Computed values

formula  space group  system  observed  method  remark  result
SnSi3O6  R-3  -  -  vdW-DF-cx  doubtful: it includes the strain energy of another functional's geometry  enthalpy of formation -1.67 eV atom⁻¹
Pt3Tl7  Im-3m  -  -  MACE-MPA-0 (machine-learned potential)  without LO-TO splitting  highest phonon wavenumber at q = 0 (without LO–TO splitting) 115 cm-1
C22H24S2  P-1, No. 2  under an applied pressure of 2 GPa  -  r²SCAN+D3(BJ)  -  electron band mass 4.34 m_e
AsS2  P21, No. 4  -  -  r²SCAN+D3(BJ)  -  enthalpy of formation -0.19 eV atom⁻¹
Cu2GeSSe2  Cmc21, No. 36  -  -  HSE06  -  calculated band gap 1.01 eV
As3Be4Rb  P4/mmm, No. 123  -  -  PBEsol  -  lowest zone-center optical phonon frequency (negative if imaginary) 62.16 cm-1
Cl  I4/m  -  Cl (Cmce): volume = 28.35 Å³/atom (100 K, diffraction)  rev-vdW-DF2  -  cell volume per atom 29.8 Å^3/atom
FeP2Ru  P21/m, No. 11  (001)-plane biaxial strain: -0.5%  -  r²SCAN-L  -  calculated band gap 0.00 eV
hexabromodisilane  R-3, No. 148  -  -  DD-r²SCANH  -  calculated band gap 6.97 eV
UPd2Si2  I4/mmm  +3.6% biaxial strain in the (001) plane, other dimensions held  unstrained UPd2Si2 (I4/mmm): ordered moment = 2.3 μB (for U)  HSE06  doubtful: the result may have an error that comes from the set-up or the analysis  highest spin moment of any atom 2.555 μB
MgIn3  Pm-3m  -  -  r²SCAN  -  density of states within about 0.4 eV of the Fermi energy 0.370 states/eV per atom; arithmetic mean of the Voigt and Reuss shear moduli 6.86 GPa; Hill-averaged Young's modulus 19.60 GPa; elastic tensor component C11 62.37 GPa; elastic tensor component C12 36.46 GPa; elastic tensor component C44 4.36 GPa
BC2Ca3Ga3La6  C2/m, No. 12  -  -  r²SCAN  -  enthalpy of formation -0.23 eV atom⁻¹
Sc4P3S  Cmmm  +0.8% biaxial strain in the (100) plane  -  r²SCAN+D3(BJ)-ATM  -  density of states within about 0.2 eV of the Fermi energy 0.212 states/eV per atom; E_strained − E_unstrained 1.642 meV atom⁻¹; average in-plane stress (σ_xx + σ_yy)/2 (tensile > 0) 1.773 GPa
NbSe4W  Cm, No. 8  with the lattice vectors of NbWS4  -  r²SCAN+rVV10  -  calculated band gap 0.00 eV
As2CK2  I4/mmm, No. 139  -  -  r²SCAN  doubtful: it relaxed to a cell whose proportions differ from the given one's by over 8%  enthalpy of formation -0.01 eV atom⁻¹
Ag2HfRb2Te4  C2/m, No. 12  (001)-plane biaxial strain: +2%  -  ωB97X  -  calculated band gap 4.97 eV